| Compound | Symmetry | System | Method | Remark | Result | lab value |
|---|---|---|---|---|---|---|
| RuNiAl3 | I4mm | at 7.5 GPa | rSCAN | - | density of states N(E) averaged over approximately EF ± 0.2 eV 0.296 states/eV per atom | - |
| SrMn2As2 | P-3m1 | - | LDA (VWN) | not the ground state | density of states N(E) averaged over approximately EF ± 0.2 eV 0.780 states/eV per atom; near-EF spin polarization 1.11 %; maximum local spin moment 2.172 Bohr magnetons | SrMn2As2 (trigonal CaAl2Si2-type, P-3m1): ordered moment = 3.6 μB (for Mn, neutron diffraction) |
| Cs3Bi2 | C2/c | +1% [100] uniaxial strain | PBE | - | density of states N(E) averaged over approximately EF ± 0.2 eV 1.181 states/eV per atom | - |
| Fe2GaN3 | Imm2 | +1.2% biaxial strain in the (100) plane | r2SCAN | - | density of states N(E) averaged over approximately EF ± 0.2 eV 0.498 states/eV per atom | - |
| RuNiSi4 | R-3m | at 6 GPa | PW91 | - | density of states N(E) averaged over approximately EF ± 0.2 eV 0.338 states/eV per atom | - |
| Ag3CuNi2Sn2 | P-4m2 | - | LDA | - | density of states N(E) averaged over approximately EF ± 0.2 eV 0.462 states/eV per atom | - |
| ZrNb4C2N3 | R3m | - | PBE | - | density of states N(E) averaged over approximately EF ± 0.2 eV 0.416 states/eV per atom | - |
| Mo | Fm-3m | - | SCAN | - | density of states N(E) averaged over approximately EF ± 0.2 eV 1.167 states/eV per atom; mean magnitude of the group velocity on the Fermi surface 5.673 10⁵ m/s | - |
| Sn2SSe2Te | P3m1 | - | PBEsol+D3(BJ) | - | density of states N(E) averaged over approximately EF ± 0.2 eV 0.218 states/eV per atom | - |
| rutile molybdenum dioxide | - | - | LDA | - | density of states N(E) averaged over approximately EF ± 0.2 eV 1.137 states/eV per atom; near-EF spin polarization 16.81 %; maximum local spin moment 0.453 Bohr magnetons | - |
| MoAs2 | I4/mmm | - | PBE+D3(BJ) | - | density of states N(E) averaged over approximately EF ± 0.2 eV 0.689 states/eV per atom; mean magnitude of the group velocity on the Fermi surface 5.407 10⁵ m/s | - |
| ordered In2S1.5Te1.5 | C2/m | (100) in-plane biaxial strain of -1% | LDA | - | density of states N(E) averaged over approximately EF ± 0.2 eV 0.154 states/eV per atom | - |